Calculated properties

KHgSbTe$_{3}$ (P2$_{1}$/c, no. 14) / r2SCAN / ΔH$_{f}$ -0.5 eV per atom
GeSiB5 (C2/m) / r2SCAN+rVV10 / ΔH$_{f}$ 0.0 eV per atom
CrRu3B8 (Pmm2) / PBEsol / ΔH$_{f}$ -0.3 eV per atom
LaCuZnP$_{2}$ (P3m1, no. 156) / r2SCAN / ΔH$_{f}$ -0.9 eV per atom
SrInGaO$_{4}$ (Pnma, no. 62) / r2SCAN / ΔH$_{f}$ -2.3 eV per atom
thorium silicate (I4$_{1}$/a, no. 88) / r2SCAN / ΔH$_{f}$ -3.6 eV per atom [experiment: ThSiO4 (I41/amd): formation enthalpy = -2118 kJ/mol, or -3.658 eV per atom (by oxide melt solution calorimetry)]
MgMoOs2 (Fm-3m) / r2SCAN+rVV10 / ΔH$_{f}$ 0.1 eV per atom
(Se$_{6}$)(Te$_{3}$Se$_{3}$) (R3, no. 146) / r2SCAN+rVV10 / ΔH$_{f}$ 0.0 eV per atom
In6Ga2SeS7 (Pm) / r2SCAN+rVV10 / ΔH$_{f}$ -0.7 eV per atom
WMoRu2 (Pmm2) / SCAN / ΔH$_{f}$ 0.1 eV per atom
1T-niobium disulfide (P-3m1, no. 164) / rev-vdW-DF2 / ΔH$_{f}$ -1.1 eV per atom [experiment: NbS2 (phase not stated): formation enthalpy = -356 kJ/mol (298.15 K)]
L-antimony(III) oxyfluoride / r2SCAN / ΔH$_{f}$ -1.9 eV per atom
Tl2NiMnO6 (R3) / r2SCAN+U / ΔH$_{f}$ -1.2 eV per atom
Po3Se4 (P3121) / r2SCAN+rVV10 / ΔH$_{f}$ -0.1 eV per atom
PbIn4Te3 (I4/mcm) / r2SCAN+rVV10 / ΔH$_{f}$ -0.3 eV per atom
HgCd2ZnSb4 (P21) / HSE06 / ΔH$_{f}$ -0.1 eV per atom
ScRu$_{3}$B$_{2}$ (P6/mmm, no. 191) / r2SCAN / ΔH$_{f}$ -0.5 eV per atom
MnV$_{4}$S$_{8}$ (F-43m, no. 216) / r2SCAN / ΔH$_{f}$ -1.1 eV per atom
BiSnTe$_{2}$ (R-3m, no. 166) / r2SCAN+rVV10 / ΔH$_{f}$ -0.1 eV per atom
Zr$_{2}$BeSi$_{2}$As$_{2}$ (P-4m2, no. 115) / PBEsol / ΔH$_{f}$ -0.8 eV per atom
Sc$_{2}$SeS$_{2}$ (Immm, no. 71) / r2SCAN / ΔH$_{f}$ -2.1 eV per atom
GaGeAsSe (R3m, no. 160) / r2SCAN+rVV10 / ΔH$_{f}$ -0.4 eV per atom
Li$_{2}$Mg$_{2}$Zr$_{2}$Ir$_{2}$Sn$_{3}$ (P3m1, no. 156), NM calculation / r2SCANh / ΔH$_{f}$ -0.6 eV per atom
MgMo$_{2}$O$_{5}$ (Cmcm, no. 63) / r2SCAN+U / ΔH$_{f}$ -2.2 eV per atom